DFT results

formula & space group & theory & remark & result & observed \\
\hline
α-Fe2O3 & R-3c & r²SCAN+U & - & length of lattice vector a 5.048 Å; unit-cell parameter c 13.785 Å & a = 5.035, c = 13.72 Å (corundum) \\
cubic titanium carbide & - & r²SCAN+D4 & - & bulk elastic modulus 267 GPa & bulk modulus = 242 GPa (NaCl structure, from elastic constants) \\
monoclinic Hg₃Se₂Br₂ & C2/m & OFR2 & - & E_f -0.40 eV/atom & - \\
spinel LiTi2O4 & Fd-3m & MS2 & without LO-TO splitting & top zone-centre optical mode 638 cm⁻¹ & LiTi2O4 (Fd-3m): highest zone-centre phonon = 625.4 cm⁻¹ (film, 294 K, polarised Raman scattering) \\
rock-salt TmAs & Fm-3m & r²SCANh & 4f levels left out & computed energy gap 0.00 eV & - \\
cubic IrSn₂ & Fm3̄m & LAK & - & length of lattice vector a 6.447 Å & a = 6.34 Å (fluorite, 298 K) \\
B2 TiCo & Pm-3m & r²SCAN+D3 & - & bulk elastic modulus 168 GPa & bulk modulus = 154 GPa \\
zinc selenide (ZnSe) & - & revPBE+D3 & without LO-TO splitting & top zone-centre optical mode 215 cm⁻¹ & highest zone-centre phonon = 205 cm⁻¹ (zinc blende, powder, 300 K, Raman scattering) \\